Compound, Space group, System, Theory, Remark, Result, measured
Si-face 3C-SiC(111) terminated with 2/3 F and 1/3 Cl, -, -, our DFT code (r²SCAN), -, ionisation potential 7.79 eV, -
CsPO3, Pnma, -, GW (G0W0 from r²SCAN), -, computed band gap 8.37 eV, -
LiMgI3, P-31m, -, r²SCAN+rVV10, -, density 4.04 g/cm³; energy above competing phases 69 meV/atom; cohesive energy 2.77 eV/atom, -
tetragonal Ga5NiSc, "P4/mmm, no. 123", -, r²SCAN, -, net moment 0.00 μB per atom, -
tetragonal Bi2ZnTiO6 (bismuth zinc titanate), "I4mm, no. 107", (110) facet, "HSE06, with the vacuum from r²SCAN+rVV10", -, ionisation energy by HSE06 6.05 eV; electron affinity by HSE06 3.31 eV, -
(111) diamond face strained by −1.5% with hydrogen on two thirds of its sites and OH on the rest, -, -, PBEsol, -, grafting energy 0.309 eV per site, -
ZrPt6Sn, Fm-3m, -, r²SCAN, -, energy of formation -0.72 eV per atom, -
bromine on the (111) silicon face of zinc-blende SiC with −1.3% applied strain, -, -, PBEsol, -, grafting energy 0.259 eV per site, -
cubic Mo3W5Na16O32, "P-43m, no. 215", -, BEEF-vdW, -, net moment 0.00 μB per atom, -
triclinic TlSbF8, "P-1, no. 2", -, HSE06, -, computed band gap 5.11 eV, -
orthorhombic RhErGe, "Pnma, no. 62", -, r²SCAN, -, density 10.43 g/cm³; energy above competing phases -32 meV/atom; states at Fermi level 0.37 per eV per atom, -
tetragonal WOSe2, "P4/mbm, no. 127", (110) facet, r²SCAN+rVV10, -, surface energy 0.71 J/m², -
Ba3PN, P21/c, -, r²SCAN+rVV10, -, density 5.13 g/cm³; cohesive energy 4.00 eV/atom, -
trigonal La2SbCl2, "P-3m1, no. 164", -, vdW-DF3-opt2, -, density 5.25 g/cm³; energy above competing phases 47 meV/atom; states at Fermi level 0.61 per eV per atom, -
BaNd2CuO5, P4/mbm, -, HSE06, 4f levels left out, computed least direct gap 3.85 eV, -
SrBiS2F, P4/nmm, -, r²SCAN+rVV10, -, volume 22.6 Å³ per atom, "volume 22.98 Å³/atom (300 K, diffraction)"
"copper coated in turn with Ni3, Co1, Re1 and Zn1 (strain +2%)", -, -, Quantum ESPRESSO (ultrasoft), -, work function 4.81 eV; cap's work of separation 5.83 J/m², -
monoclinic Ni3Mg4Si4, "Pm, no. 6", -, r²SCAN, -, volume 15.3 Å³ per atom, -
rhombohedral Zn2Cd3Cl10, "R-3m, no. 166", -, r²SCAN+rVV10, -, volume 29.1 Å³ per atom, -
tetragonal PbF4 (lead tetrafluoride), "I4/mmm, no. 139", -, r²SCAN, -, volume 14.7 Å³ per atom, volume 14.48 Å³/atom (diffraction)
"Cu2O, doped with 10^20.7 cm⁻³ Li, grown at 1020 °C with anion share 0.1", -, -, VASP (PBEsol), -, acceptor level 0.145 eV; log10 of the solubility per cm³ 21.35, -
tetragonal Al2CuAgTe4, "P-4m2, no. 115", -, HSE06+D3, -, energy of formation -0.38 eV per atom, -
ZnSnF4, P-1, -, HSE06, -, computed band gap 4.27 eV, -
trigonal AlCeSi2, "P-3m1, no. 164", -, r²SCAN, the magnetic order is undecided, net moment 0.25 μB per atom, -